Formula & Symmetry & System & Theory & Remark & Computed bandgap energy [eV] & experiment \\
\hline
(111)-oriented germanium-I surface & - & slab thickness 6.6 Å, H-passivated & DFT-PBEsol & - & 0.68 & - \\
HfSnO4 & Cmmm, no. 65 & - & HSE06@PBE & - & 3.91 & - \\
Na4PtO4 & I4/m, no. 87 & - & DFT-PBEsol & doubtful: a missing or small moment may come from starting with too little spin, or none & 0.00 & - \\
InGaAlSb3 & Imm2 & (100) surface, 8.9 Å film & DFT-PBEsol & - & 0.61 & - \\
(110)-oriented Rb2ClI surface & P4/mmm, no. 123 & film 11.7 angstroms in thickness & DFT-PBEsol & - & 3.59 & - \\
(001)-oriented face-centered cubic aluminum surface & - & film 4.0 angstroms in thickness & DFT-r2SCAN & - & 0.00 & bulk Al (Fm-3m): band gap 0 eV (a metal, no gap) \\
gallium antimonide-I & - & - & DFT-r2SCAN & - & 0.39 & band gap 0.72 eV (cubic, 300 K) \\
In2Ga3PAs4 & R3m, no. 160 & - & DFT-r2SCAN & - & 0.39 & - \\
barium chloride & - & film, in (001) orientation,, ≈9 Å thick, Cl → Br substitution at the outermost Cl sites & optB88-vdW & - & 4.95 & - \\
Ga2NP & R3m & (11-20) surface, 7.1 Å film & optB88-vdW & - & 0.90 & - \\
(11-20)-oriented Co2PBr surface & P-6m2, no. 187 & film 8.0 angstroms in thickness & DFT (LDA) & - & 0.00 & - \\
MnAu2 & I4/mmm & (001) surface, 17.2 Å film & DFT-PBEsol & - & 0.00 & - \\
ZrSb & - & film, in (001) orientation,, ≈8 Å thick, Sb → Ga substitution at the outermost Sb sites & DFT-r2SCAN & - & 0.00 & - \\
PtSSe & C2/m, no. 12 & two-dimensional structure, 3 layers thick & rev-vdW-DF2 & - & 0.33 & - \\
Pb2SnSeTe2 & Imm2, no. 44 & - & DFT-HSE06 & - & 0.56 & - \\
Ga2Al3As5 & - & (100) film, about 8 Å thick ({110} on the underlying cubic axes), with P for the outermost As & PBE0@PBE & - & 2.56 & - \\
GaBNSb & P3m1 & - & MS2 & - & 0.00 & - \\
CdHgMgZnSe4 & Aem2 & - & DFT (LDA) & - & 0.58 & - \\
HfZrSe4 & C2/m, no. 12 & - & DFT-HSE06 & doubtful: the step to a band edge, which was taken from another method's bands, may not hold here & 0.75 & - \\
(100)-oriented In3Ga2As5 surface & Imm2, no. 44 & film 6.3 angstroms in thickness & PBE0 & - & 1.62 & - \\
Si5Ge2CSn2 & Imm2 & - & DFT-r2SCAN & - & 0.00 & - \\
(010)-oriented InGa2AlP4 surface & Cm, no. 8 & film 9.8 angstroms in thickness & HSE06@PBE & - & 2.29 & - \\
(11-20)-oriented CuInPI surface & R3m, no. 160 & film 18.6 angstroms in thickness & DFT-PBEsol & - & 0.81 & - \\
BN & P-6m2 & - & PBE0@PBE & - & 6.42 & optical gap 6.04 eV (deep-UV cryogenic micro-photoluminescence of the exciton) \\